crystal, space group, case, theory, remark, result, measured
VN (vanadium nitride), "F-43m, #216", "(1 1 0)-oriented surface, film thickness 13.8 Å", MACE-MPA-0 (machine-learned potential), -, surface energy 1.1 J/m2, -
HfTa2Si6, C222, -, DFT (PBEsol), -, calculated band gap 0.0 eV, -
wurtzite CdSe, P63mc, "(10-10) surface, 11.1 Å film", DFT-LDA, -, electron affinity 4.7 eV, "CdSe (hexagonal, P63mc): electron affinity 4.95 eV"
TaNbP2, Imm2, -, PET-OMat-S+D3(BJ) (machine-learned potential), -, bulk modulus 206 GPa, -
ordered Sn0.5Ge0.25Si0.25O2, "I-4, #82", "neutral Ge-on-Sn antisite defect (4-fold site), 24-atom supercell", HSE06@PBE, -, calculated widest gap near the Fermi level 2.977 eV; calculated gap between filled and empty levels 2.977 eV, -
Td-WSe2, Pmn21, "sheet, 1 layer", PET-OMat-S+D3(BJ) (machine-learned potential), -, cleavage energy 0.5 J/m2, -
ordered In0.5Ga0.25Al0.25Sb0.5As0.5, "Pmm2, #25", -, HSE03, doubtful: it includes the strain energy of another functional's geometry, energy of mixing from In2GaAlSb4 and In2GaAlAs4 in the Pmm2 structure 28.84 meV/atom, -
CrMo, "Pm-3m, #221", -, r2SCAN meta-GGA, doubtful, "density of states within about 0.4 eV of the Fermi level 0.607 states/eV per atom; Drude plasma energy (mean over directions) 5.487 eV; resistivity times mean free path, ρλ (mean over directions) 11.16 10⁻¹⁶ Ω m²", -
RuNiSi4, "P4/mmm, #123", -, DFT (PBE), without LO-TO splitting, highest zone-center phonon 382 cm-1, -
Y2HfZrO7, Imma, -, HSE06@PBE, -, calculated band gap 4.8 eV, -
stishovite (silica), "P4_2/mnm, #136", "(1 1 0)-oriented surface, film thickness 6.0 Å", DFT (PBE), -, ionization potential 8.1 eV, SiO2 (amorphous): ionisation energy 9.4 eV
zinc-blende gallium antimonide(1 1 0) surface, -, film thickness 6.6 Å, DFT (PBE), doubtful: the gap is so narrow that the bands may be crossed or inverted, calculated band gap 0.1 eV, "bulk GaSb (zincblende, F-43m): band gap 0.81 eV (4 K)"
ordered Sn0.5Si2.5N4, "Pm, #6", "neutral vacancy on the N sublattice (site 4 of 8), 28-atom simulation cell, with respect to the elemental phases", MACE-MPA-0 (machine-learned potential), -, formation energy 2.5 eV, -
Ga6P3Sb2As(1 0 0) surface, "C2, #5", film thickness 6.1 Å, PET-OMAD-S (machine-learned potential), -, surface energy 0.6 J/m2, -
Ge3N4 (germanium nitride), "I-43d, #220", "neutral Li at an interstitial site, 28-atom simulation cell, with respect to the elemental phases", LAK, doubtful: it includes the strain energy of another functional's geometry, formation energy 3.4 eV, -
WMo2Ni2(1 0 0) surface, "C2/m, #12", film thickness 11.9 Å, DFT (PBE), -, mean distance to the nearest neighbour 2.559 Å; distance between the film's outermost nuclei 10.52 Å; shortest distance between two atoms 2.522 Å, -
ordered Hg0.8Zn0.2Te(1 0 0) surface, "Imm2, #44", film thickness 9.0 Å, DFT (PBE), -, ionization potential 4.8 eV, -
ordered Cd0.5Zn0.5S0.75Se0.25, "P3m1, #156", "neutral vacancy on the Cd sublattice (site 1 of 2), 32-atom supercell", vdW-DF-C09, "doubtful: the moment doesn't fit the electron count, so bands are partly filled on this k-mesh", calculated widest gap near the Fermi level 1.333 eV; calculated gap between filled and empty levels 0.000 eV, -
MnZnCl4, -, free-standing 2D crystal, DFT-LDA, -, electron affinity 4.9 eV, -
GaN (gallium nitride), -, "(10-10)-oriented film, film thickness ~8 Å", HSE06@PBE, -, ionization potential 6.5 eV, -
beta-zinc pyrovanadate(1 1 0) surface, "C2/m, #12", film thickness 10.1 Å, LDA+U, doubtful: it includes the strain energy of another functional's geometry, surface energy 0.8 J/m2, -
tiemannite (mercury selenide), -, "(1 1 0)-oriented surface, film thickness 17.4 Å", SCAN, -, electron affinity 5.2 eV, -
LaB2O4Cl, "P-1, #2", -, DFT (PBEsol), -, lattice constant a 4.230 Å; lattice constant b 6.583 Å; lattice constant c 8.078 Å, "a = 4.235, b = 6.622, c = 8.193 Å (diffraction, on the paper's own axes)"
Sn2GeSeTe2(11-20) surface, "P3m1, #156", film thickness 4.3 Å, DFT (PBEsol), doubtful: it includes the strain energy of another functional's geometry, surface energy 0.3 J/m2, -